{"formula": "RbN2", "sg": "I4/mmm", "case": "on the lattice of RbO2", "xc": "MACE-MPA-0 (machine-learned potential)", "Voigt–Reuss–Hill shear modulus [GPa]": 11.90, "VRH-averaged elastic modulus E [GPa]": 32.05, "stiffness matrix element C11 [GPa]": 47.81, "stiffness matrix element C12 [GPa]": 38.54, "stiffness matrix element C13 [GPa]": 6.25, "stiffness matrix element C33 [GPa]": 121.7}
{"formula": "zinc-blende ZnO", "xc": "RPBE", "average volume per atom [A^3/atom]": 12.8, "experiment": "ZnO (P63mc): volume 11.90 Å³/atom (293 K, diffraction)"}
{"formula": "sodium indate", "sg": "#166", "case": "+1.2% biaxial strain in the (0001) plane", "xc": "PBEsol on HSE06 bands + SOC", "mean mobility of electrons over crystal directions at 300 K [cm²/Vs]": 185.4, "average electron mobility in the strained plane at 300 K [cm²/Vs]": 205.1, "mobility of electrons along the normal to the strained plane at T = 300 K [cm²/Vs]": 146.0}
{"formula": "CHfNTa", "sg": "#156", "xc": "revPBE", "N(E) within ~0.2 eV of EF [states/eV per atom]": 0.205, "⟨vF⟩ [10⁵ m/s]": 4.758}
{"formula": "CGeTi₂ MAX phase", "case": "+2% biaxial strain in the (0001) plane", "xc": "r²SCAN", "average volume per atom [A^3/atom]": 13.7}
{"formula": "GaB3P4", "sg": "P-43m", "xc": "PBE+D3", "electron band mass [mₑ]": 0.24}
{"formula": "CrB-type yttrium monosilicide", "xc": "r²SCAN", "calculated energy band gap [eV]": 0.00, "experiment": "band gap 0 eV (metallic, no gap)"}
{"formula": "B₃N₂P", "sg": "#119", "xc": "GGA-PBEsol", "Debye characteristic temperature from elastic data [K]": 1451}
{"formula": "AgCd", "sg": "#221", "xc": "LDA", "N(E) within ~0.4 eV of EF [states/eV per atom]": 0.247}
{"formula": "BInSb₂", "sg": "#115", "xc": "LDA", "formation energy from the elements [eV/atom]": 0.38}
{"formula": "C₂SiTi", "sg": "#160", "case": "+2% uniaxial strain along [1-100], other dimensions held", "xc": "GGA-PBE", "calculated Eg (direct) [eV]": 1.418}
{"formula": "CaGaHSi", "sg": "#156", "case": "-3% biaxial strain in the (0001) plane", "xc": "GGA-PBEsol", "lowest optical-branch frequency at the BZ center (negative for an imaginary mode) [cm^-1]": 169.9}
{"formula": "AlB2-type zirconium boride", "case": "-0.8% biaxial strain in the (11-20) plane", "xc": "PET-OMat-S (machine-learned potential)", "average volume per atom [A^3/atom]": 10.2, "experiment": "unstrained ZrB2 (P6/mmm): volume 10.18 Å³/atom (diffraction)"}
{"formula": "IrSi₃Zr", "sg": "#107", "xc": "GGA-PBEsol", "remark": "without LO-TO splitting", "highest phonon wavenumber at q = 0 (without LO–TO splitting) [cm^-1]": 483}
{"formula": "β-lanthanum metal", "case": "+2% biaxial strain in the (001) plane, other dimensions held", "xc": "GGA-PBE", "remark": "doubtful", "strain-induced change in total energy [meV per atom]": 4.499}
{"formula": "BaMg2Sb2", "sg": "P-3m1", "case": "-0.8% biaxial strain in the (0001) plane", "xc": "HSE06@PBE", "calculated energy band gap [eV]": 1.40}
{"formula": "alpha-diplatinum silicide", "case": "-1.5% biaxial strain in the (001) plane", "xc": "PET-MAD-S 1.6 (machine-learned potential)", "average volume per atom [A^3/atom]": 15.5, "experiment": "unstrained Pt2Si (I4/mmm): volume 15.49 Å³/atom (diffraction)"}
{"formula": "NaCl-type scandium monosulphide", "xc": "r²SCAN", "N(E) within ~0.2 eV of EF [states/eV per atom]": 0.515, "⟨vF⟩ [10⁵ m/s]": 7.505, "Drude ħω_p (rms average over x, y and z) [eV]": 6.707, "product of resistivity and electron mean free path, averaged over directions [10⁻¹⁶ Ω m²]": 8.659}
{"formula": "stishovite (SiO2)", "sg": "P42/mnm", "case": "at 5 GPa", "xc": "PET-MAD-S 1.6 (machine-learned potential)", "lattice thermal conductivity (κxx + κyy + κzz)/3 at 300 K [W/m·K]": 87.19, "basal-plane (⊥ c) lattice thermal conductivity at T = 300 K [W/m·K]": 70.53, "lattice thermal conductivity κL along c at 300 K [W/m·K]": 120.5, "κl,avg (300 K, no isotope scattering) [W/m·K]": 89.22, "experiment": "SiO2 (P42/mnm) at ambient pressure: thermal conductivity 80 W/(m K) (single crystal, 295 K, time-domain thermoreflectance)"}
{"formula": "wurtzite aluminum monophosphide", "sg": "#186", "xc": "GGA-PBEsol", "ε(0)": 10.6, "experiment": "AlP (F-43m): static permittivity 9.8 (300 K)"}
{"formula": "yttrium orthotantalate", "sg": "#119", "xc": "r²SCAN", "remark": "doubtful: it includes the strain energy of another functional's geometry", "formation energy from the elements [eV/atom]": -3.46, "experiment": "YTaO4 (M' monoclinic, P2/c): formation enthalpy -2067 kJ/mol (powder, 298 K, oxide melt solution calorimetry with literature oxide enthalpies)"}
{"formula": "AuIn2", "sg": "Fm-3m", "case": "+1% biaxial strain in the (111) plane", "xc": "GGA-PBEsol", "basal-plane resistivity scaling figure of merit (ρ0λ) [10⁻¹⁶ Ω m²]": 11.26, "out-of-plane (c-axis) ρλ product [10⁻¹⁶ Ω m²]": 11.69, "average of the two in-plane principal stresses (tension taken as positive) [GPa]": 0.968}
{"formula": "N₂TaV", "sg": "#44", "xc": "GGA-PBEsol", "lattice parameter along the a axis [Å]": 2.847, "unit cell dimension b [Å]": 5.501, "lattice parameter c [Å]": 4.893, "theoretical density [g/cm3]": 11.26, "average nearest-neighbor distance ⟨dNN⟩ [Å]": 2.120}
{"formula": "Zn2STe", "sg": "R3m", "case": "-0.5% uniaxial strain along [0001]", "xc": "GGA-PBEsol", "average Poisson strain [%]": 0.128}
{"formula": "CMoV", "sg": "#160", "xc": "WC", "calculated energy band gap [eV]": 0.00, "experiment": "CMoV (hexagonal): band gap 0 eV (a metal, no gap)"}
{"formula": "NiAgRu2", "sg": "I4/mmm", "xc": "PET-OMat-S (machine-learned potential)", "stiffness matrix element C44 [GPa]": 85.21, "VRH Poisson's ratio": 0.367, "speed of sound (longitudinal, polycrystalline) [km s⁻¹]": 5.104, "transverse wave speed cT in a polycrystalline solid [km s⁻¹]": 2.337, "Debye characteristic temperature from elastic data [K]": 325.9}
{"formula": "zinc-blende InP", "sg": "F-43m", "case": "+2.4% uniaxial strain along [110]", "xc": "GW (G0W0 from PBE)", "calculated energy band gap [eV]": 1.04, "experiment": "unstrained InP (F-43m): band gap 1.29 eV (298 K)"}
{"formula": "CNbSi", "sg": "#129", "xc": "SevenNet-0 (machine-learned potential)", "remark": "without LO-TO splitting", "highest phonon wavenumber at q = 0 (without LO–TO splitting) [cm^-1]": 699}
{"formula": "Mo", "sg": "Im-3m", "case": "+3% shear strain between [001] and [110]", "xc": "GGA-PBEsol", "electron-phonon coupling strength λ": 0.432, "mean free path of electrons at 300 K [nm]": 12.61, "experiment": "Mo (bcc, Im-3m): electron–phonon coupling constant 0.41 (by McMillan's formula, Coulomb pseudopotential taken as 0.13)"}
{"formula": "AsB₂N", "sg": "#115", "case": "+2% biaxial strain in the (100) plane", "xc": "GGA-PBEsol", "Voigt–Reuss–Hill shear modulus [GPa]": 158.9, "VRH-averaged elastic modulus E [GPa]": 368.1, "strain-induced change in total energy [meV per atom]": 11.65, "average of the two in-plane principal stresses (tension taken as positive) [GPa]": 9.711, "VRH Poisson's ratio": 0.158, "speed of sound (longitudinal, polycrystalline) [km s⁻¹]": 9.136}
{"formula": "CHfNZr", "sg": "#123", "xc": "r²SCAN", "N(E) within ~0.2 eV of EF [states/eV per atom]": 0.222, "⟨vF⟩ [10⁵ m/s]": 9.035, "Voigt–Reuss–Hill shear modulus [GPa]": 196.3, "VRH-averaged elastic modulus E [GPa]": 469.5, "stiffness matrix element C11 [GPa]": 509.7, "stiffness matrix element C12 [GPa]": 146.9}
{"formula": "InN₂Sc", "sg": "#156", "xc": "PET-OMat-S (machine-learned potential)", "lowest optical-branch frequency at the BZ center (negative for an imaginary mode) [cm^-1]": 121.3}